DFT results

* LiMg₂ intermetallic [P6₃/mmc], (0001) face, 15.1 Å thick: PBE+D3(BJ) calculated band gap 0.00 eV
* Ga₃AlB₂P₆ [Pm], P_Ga (q = 0) defect (site 2 of 3), supercell size: 24 atoms: PBE calculated E_LUMO − E_HOMO 0.000 eV
* NiAs-type chromium antimonide(112̄0) surface, 4.0 Å thick: r2SCAN workfunction 5.42 eV
* potassium tetraselenoantimonate [R3c], Si_Sb defect, on 1 of 4 sublattice sites: PBEsol+D3(BJ) total spin magnetic moment of the cell 1 Bohr magnetons, highest spin moment of any atom 0.333 Bohr magnetons
* GeSiO4 [P21]: PBEsol E_form -2.23 eV atom⁻¹
* tetragonal Fe2B [I4/mcm]: PBEsol density of states N(E) averaged over approximately EF ± 0.2 eV 0.775 states/eV per atom, electron spin polarization in an energy window around EF -16.66 %, highest spin moment of any atom 1.772 Bohr magnetons; vs experiment: ordered moment 1.9 μB (tetragonal CuAl2-type, for Fe)
* M'-YTaO4 [P2/c], N substituting for O (4-fold site), 6.25% N: r2SCAN total spin magnetic moment of the cell 0.999 Bohr magnetons, highest spin moment of any atom 0.481 Bohr magnetons
* Ag₂Cd intermetallic [Immm], (001) face, 9.0 Å thick: PBE average nearest-neighbour interatomic distance 2.886 Å, slab thickness between the outermost nuclei 7.283 Å, shortest interatomic distance 2.880 Å
* Ga₂SeS [P6̄m2]: PBE+D3(BJ) a-axis length 3.695 Å, unit-cell parameter c 15.62 Å, mass density 4.506 g/cm³, average nearest-neighbour interatomic distance 2.417 Å, average distance from Se to its 3 nearest neighbors 2.460 Å
* Hf₂RuNi intermetallic [P4/mmm], (110) face, 9.1 Å thick: PBE surface energy 1.79 J/m²
* sodium peroxide [P31m]: B3LYP calculated largest energy gap near the Fermi level 4.205 eV, calculated E_LUMO − E_HOMO 4.205 eV
* InGaAsSb(112̄0) surface [P3m1], 8.7 Å thick: PBE average nearest-neighbour interatomic distance 2.570 Å, slab thickness between the outermost nuclei 7.136 Å, shortest interatomic distance 2.439 Å
* K₃Cl₂Br(001) surface [Immm], 6.9 Å thick: PBE+D3(BJ) ionisation energy 4.99 eV
* TiSi [Cmmm]: PBE E_form -0.53 eV atom⁻¹; vs experiment: TiSi (Pnma): formation enthalpy -39.2 kcal/mol, or -0.85 eV/atom (298 K)
* SnHfGeSiO₈ [Pmmm]: MACE-MPA-0 (machine-learned potential) bulk modulus K 198 GPa
* barium zirconium tin oxide Ba₃ZrSn₂O₉ [P3̄m1]: rigid-ion Morse (force field) atomic volume 14.3 Å^3/atom